Simulation summary

When MgO (Fm-3m) is measured, the volume is 9.35 Å³/atom (300 K, diffraction). We ran vdW-DF on cubic magnesium monoxide (space group Fm-3m) and found that its volume is 10 Å^3/atom.